Computed values

At the r2SCAN+SOC level, AgAlS$_2$ (Pna2$_1$, orthorhombic) shows an electron effective mass m* of 0.24 mₑ.
According to optPBE-vdW, GeO$_2$ (C2/m, monoclinic) has a cell volume per atom of 21.5 Å³ per atom. As measured, GeO2 (P42/mnm) has a volume of 9.26 Å³/atom (diffraction).
At the GGA-PBEsol level, YLuO$_3$ (Pnma, orthorhombic) (biaxially strained by +3% in the (100) plane) shows a cell volume per atom of 13.8 Å³ per atom.
At the rVV10 level, PtSe (R-3m, rhombohedral) shows a cell volume per atom of 20.8 Å³ per atom.
At the MACE-MPA-0 (machine-learned potential) level, AgCu$_3$Al$_3$ (I4mm, tetragonal) shows a cell volume per atom of 14.2 Å³ per atom.
According to GGA-PBEsol, gamma-TiAl (P4/mmm, tetragonal) (+4.5% [110]/[001] shear strain) has a DOS near E$_F$ (about ±0.2 eV) of 0.918 states/eV per atom, an average Fermi velocity of 3.651 10⁵ m/s, a strain energy of 12.04 meV per atom and a τ$_{shear}$ of 5.428 GPa.
At the SevenNet-0 (machine-learned potential) level, Mg$_4$AlGaO$_7$ (P6$_3$/mmc, hexagonal) shows a G$_H$ of 47.63 GPa, a VRH Young's modulus of 128.5 GPa, an elastic stiffness c11 of 204.7 GPa, an elastic stiffness c12 of 140.6 GPa, an elastic stiffness c13 of 81.20 GPa and an elastic stiffness c33 of 258.1 GPa.
At the GGA-PBEsol level, Ca$_3$MgIn$_{16}$ (Pm, monoclinic) shows a ΔH$_f$ of -0.16 eV per atom.
According to HSE, Hf$_4$MoSe$_8$Te$_2$ (P3m1, trigonal) (remark: doubtful: it includes the strain energy of another functional's geometry) has a ΔH$_f$ of -1.14 eV per atom.
According to GGA-PBEsol, TiWCo5CuAl4 (Pmmm) has a ΔH$_f$ of -0.37 eV per atom.
At the r2SCAN+D3(BJ) level, Ga2TeSe (P63mc) (-0.8% biaxial strain in the (0001) plane) shows a unit-cell parameter a of 3.886 Å, a theoretical density of 5.301 g cm⁻³, a mean nearest-neighbour distance of 2.490 Å, a shortest center-to-vertex distance in the Te coordination polyhedron of 2.611 Å, a distance from Te to its farthest first-shell neighbor of 2.611 Å and a lattice strain perpendicular to the (0001) planes of 0.328 %.
According to r2SCAN+rVV10, Hf$_4$CAs (I4$_1$md, tetragonal) has a DOS near E$_F$ (about ±0.4 eV) of 0.396 states/eV per atom.
At the r²SCAN level, Tl$_2$SCl$_4$Br$_2$ (I4/mmm, tetragonal) (lattice fixed to that of Cs$_2$SCl$_4$Br$_2$) shows an electron effective mass m* of 0.63 mₑ.
According to HSE, CdWN$_2$ (P6$_3$/mmc, hexagonal) (lattice fixed to that of ZnWN$_2$) has an elastic stiffness c13 of 335.0 GPa, an elastic stiffness c33 of 764.7 GPa, an elastic stiffness c44 of 170.7 GPa, a Poisson's ratio (Hill) of 0.328, an isotropic aggregate V$_P$ of 7.198 km/s and a polycrystalline shear wave velocity of 3.640 km/s.
According to r²SCAN, VPd$_6$Au$_2$ (C2/m, monoclinic) (+4.5% [001]/[010] shear strain) has a mean nearest-neighbour distance of 2.733 Å, a shortest center-to-vertex distance in the V coordination polyhedron of 2.716 Å and a distance from V to its farthest first-shell neighbor of 2.843 Å.
According to rev-vdW-DF2, ZrTi$_3$Se$_{12}$ (Cm, monoclinic) (-1% [100] uniaxial strain) has a DOS near E$_F$ (about ±0.4 eV) of 0.241 states/eV per atom, a strain energy of 0.816 meV per atom and a uniaxial stress (tension positive) of -1.160 GPa.
At the GGA-PBEsol level, UMo$_6$S$_8$ (R-3, rhombohedral) (biaxially strained by +2% in the (10-10) plane) (remark: doubtful: the result may have an error that comes from the set-up or the analysis) shows a maximum spin magnetic moment on a single atom of 2.045 Bohr magnetons.
At the OFR2 level, MnCo$_2$In (Fm-3m, cubic) shows a DOS near E$_F$ (about ±0.2 eV) of 0.862 states/eV per atom, an average Fermi velocity of 2.190 10⁵ m/s, a spin polarisation near the Fermi level of 11.50 % and a maximum spin magnetic moment on a single atom of 3.025 Bohr magnetons.
At the GGA-PBEsol level, SrAl$_2$P$_2$ (P6$_3$/mmc, hexagonal) shows a bulk elastic modulus of 68 GPa.
At the GGA-PBEsol level, TiSn3S4Te4 (C2) shows a cell volume per atom of 26.5 Å³ per atom.
According to MVS, Zr$_4$HfAlN$_6$ (C2/m, monoclinic) (biaxially strained by +1% in the (001) plane) has a DOS near E$_F$ (about ±0.4 eV) of 0.251 states/eV per atom.
At the PET-MAD-S 1.6 (machine-learned potential) level, Pb$_2$CdSnSe$_2$S$_2$ (Pm, monoclinic) shows a ΔH$_f$ of -0.61 eV per atom.
At the MACE-MPA-0 (machine-learned potential) level, Ir$_3$Cu (I4/mmm, tetragonal) shows a bulk elastic modulus of 315 GPa.
According to GGA-PBEsol, Ga$_5$As$_2$Sb$_3$ (R3m, rhombohedral) (biaxially strained by +1.5% in the (0001) plane) has a DOS near E$_F$ (about ±0.2 eV) of 0.047 states/eV per atom, a strain energy of 4.246 meV per atom and an average in-plane stress (tensile positive) of 1.777 GPa.